Simulation summary

With r²SCAN, we obtain for neutral Pt$_{\mathrm{i}}$ in Bi$_{2}$PtSc$_{6}$ in P31m (27-site supercell, all Δμ = 0 relative to the elemental phases) a ΔE$_{f}$ of -0.85 eV.
Experiment gives undoped Li2HfTeO6 (R3) a band gap of 3.98 eV (powder). With HSE, we obtain for S substituting for O (4-fold site) in Li2HfTeO6 in R3 (1 in 24) a calculated max. energy gap near E$_{F}$ of 3.561 eV and a calculated gap between the highest occupied and lowest unoccupied levels of 3.561 eV.
With optB88-vdW, we obtain for a (010)-oriented TiZrN$_{2}$ surface in C2/m (7.8 Å slab) an electronic DOS in a window of about ±0.2 eV centered on the Fermi energy of 0.560 states/eV per atom.
With r²SCAN, we obtain for a (100)-oriented RuThSi$_{3}$ surface in I4mm (8.4 Å slab) an average distance from each atom to its closest neighbor of 2.496 angstrom, a z$_{max}$ − z$_{min}$ of the slab's atomic positions of 6.458 angstrom and a shortest interatomic distance d$_{min}$ of 2.290 angstrom.
With rev-vdW-DF2, we obtain for neutral Mo$_{\mathrm{W}}$ (next to 2 Mo and 6 W) in MoW$_{8}$ in I4/mmm (W-rich limit, 27-atom supercell) (remark: doubtful: it includes the strain energy of another functional's geometry) a ΔE$_{f}$ of 0.01 eV.
Calculations on Co substituting for P in Ag3PS4 in Pmn21 (1 in 4) with HSE yield a calculated gap between the highest occupied and lowest unoccupied levels of 1.004 eV.
Calculations on SnAuAgSrS$_{4}$ in C2 with r²SCAN yield an E$_{form}$ of -0.85 eV/atom.
Calculations on neutral Va$_{\mathrm{Te}}$ in Zr$_{3}$SSe$_{4}$Te in P3m1 (36-atom host supercell) with HSE06+D3(BJ) yield an electronic DOS in a window of about ±0.4 eV centered on the Fermi energy of 0.227 states/eV per atom.
Calculations on Ga$_{6}$As$_{5}$Sb in Cm with r²SCAN yield an E$_{form}$ of -0.26 eV/atom.
With vdW-DF-cx, we obtain for Sb substituting for Sn (next to 4 S and 2 Se) in HfSnS2Se2 in C2/m (1 in 4) (remark: doubtful) a cell spin magnetic moment of 0.194 μB and a largest local spin magnetic moment μ$_{spin}$ of 0.028 μB.
With HSE12s, we obtain for Se$_{\mathrm{Te}}$ in Zn$_{3}$HgS$_{3}$Te in P3m1 (sublattice concentration 1/4) a calculated max. energy gap near E$_{F}$ of 1.031 eV and a calculated gap between the highest occupied and lowest unoccupied levels of 1.031 eV.
With HSEsol, we obtain for Ti8Al2CN3O2 in Cm an electronic DOS in a window of about ±0.4 eV centered on the Fermi energy of 0.306 states/eV per atom.
Calculations on Sn$_{2}$GeSi$_{4}$C$_{3}$ in Cm with HSE yield an electronic DOS in a window of about ±0.4 eV centered on the Fermi energy of 0.131 states/eV per atom.
With PET-MAD-S 1.6 (machine-learned potential), we obtain for a neutral Nb vacancy in Rb2NbCl6 in Fm-3m (36-atom cell, from the pure elements) a ΔE$_{f}$ of 6.54 eV.
Calculations on a (100)-oriented Ir$_{2}$Ti surface in Cmmm (5.8 Å slab) with r²SCAN yield an electronic DOS in a window of about ±0.2 eV centered on the Fermi energy of 0.967 states/eV per atom.
Calculations on In$_{3}$PdSc$_{4}$ in P4/mmm with r²SCAN yield an E$_{form}$ of -0.65 eV/atom.
Calculations on Au$_{\mathrm{Mg}}$ in Bi$_{2}$Mg$_{2}$RbCs in P4mm (sublattice concentration 1/8) with r²SCAN yield a ΔE$_{sub}$ of 1.38 eV.
With r²SCAN, we obtain for neutral Va$_{\mathrm{Ba}}$ (site 2 of 3) in BiBa$_{7}$Sb$_{2}$O$_{2}$ in I4/mmm (24-atom host supercell) a mean outward displacement of first-shell atoms from the defect site of 0.263 angstrom and a largest displacement of a host atom of 0.276 angstrom.
With r2SCAN+D3(BJ), we obtain for a sheet of Sn3O4 in P21/c (1 layer) a conduction band minimum below the vacuum level of 2.38 eV.
Calculations on Bi$_{\mathrm{S}}$ in 2H-niobium disulfide (sublattice concentration 1/16) with vdW-DF-cx (remark: doubtful: the cells may differ in a second way, such as a distortion that only some of them made, so their differences needn't come from the stated change) yield an electronic DOS in a window of about ±0.4 eV centered on the Fermi energy of 0.656 states/eV per atom.
With TPSSh, we obtain for HfZrMo2O10 in P-1 (remark: doubtful: it includes the strain energy of another functional's geometry) a mixing enthalpy with respect to C2/c ZrMoO$_{5}$ and C2/c HfMoO$_{5}$ of -0.330 meV/atom.
With GGA-PBEsol, we obtain for Sn$_{\mathrm{Al}}$ (next to 2 As and 2 P) in Al$_{2}$Ga$_{4}$P$_{3}$As$_{3}$ in Pm (sublattice concentration 1/4) a calculated max. energy gap near E$_{F}$ of 0.695 eV and a calculated gap between the highest occupied and lowest unoccupied levels of 0.000 eV.
With LDA, we obtain for neutral Va$_{\mathrm{Ni}}$ (14-fold site) in Al$_{4}$Ni$_{2}$CoIr in I4mm (32-site supercell, all Δμ = 0 relative to the elemental phases) (remark: doubtful: it includes the strain energy of another functional's geometry) a ΔE$_{f}$ of 1.44 eV.
With PBEsol+DMFT, we obtain for Mn$_{\mathrm{Pt}}$ in pyrite platinum pernitride (x_Mn = 6.25%) a largest long-lived d-shell local moment in the paramagnetic state of 3.249 μB and a maximum short-time (τ = 0) d-shell moment of 3.446 μB.
With GGA-PBEsol, we obtain for GaPtZr$_{4}$ in I422 an electronic DOS in a window of about ±0.2 eV centered on the Fermi energy of 1.026 states/eV per atom, a shear modulus (VRH average) of 27.10 GPa, an E$_{Hill}$ of 76.10 GPa, a stiffness matrix element C11 of 180.2 GPa, a stiffness matrix element C12 of 111.5 GPa and a stiffness matrix element C13 of 111.6 GPa.
With PET-MAD-S 1.6 (machine-learned potential), we obtain for Sn$_{\mathrm{Ga}}$ in Ga$_{4}$Ir$_{4}$Sr$_{3}$ in I$\bar{4}$2m (sublattice concentration 1/12) a ΔE$_{sub}$ of 0.20 eV.
With LDA, we obtain for a neutral Cu vacancy in BaMgCuAs2 in I-4m2 (25-atom cell, from the pure elements) (remark: doubtful: it includes the strain energy of another functional's geometry) a ΔE$_{f}$ of 0.93 eV.
With r²SCAN, we obtain for neutral Sr$_{\mathrm{i}}$ in AlZn$_{2}$Sr$_{4}$Si$_{5}$ in P$\bar{6}$m2 (36-atom host supercell) an electronic DOS in a window of about ±0.4 eV centered on the Fermi energy of 0.341 states/eV per atom.
Calculations on Al substituting for Cu (next to 6 Co and 6 Cu) in Co2AgCu2 in R3m (1 in 14) with r²SCAN yield an a of 2.595 angstrom, a c lattice constant of 32.62 angstrom, a doped-site bond distance d$_{avg}$, averaged over the 12 nearest neighbours of 2.587 angstrom and a volumetric strain based on volume per atom of 0.395 %.
Calculations on CdMgSSe in Pmc2$_{1}$ with HISS yield a calculated direct gap E$_{g}$,dir of 3.285 eV.
Calculations on Bi$_{\mathrm{Mn}}$ in MnAl (manganese aluminum) in P4/mmm (x_Bi = 6.25%) with GGA-PBEsol yield an electronic DOS in a window of about ±0.4 eV centered on the Fermi energy of 0.597 states/eV per atom, a degree of spin polarisation around E$_{F}$ of -34.90 %, a cell spin magnetic moment of 33.86 μB and a largest local spin magnetic moment μ$_{spin}$ of 2.491 μB.
Calculations on the (11-20) surface of Ru3Ni in P-6m2 (5.3 Å film) with optB86b-vdW yield an electronic DOS in a window of about ±0.2 eV centered on the Fermi energy of 1.627 states/eV per atom, a degree of spin polarisation around E$_{F}$ of -3.59 % and a largest local spin magnetic moment μ$_{spin}$ of 0.413 μB.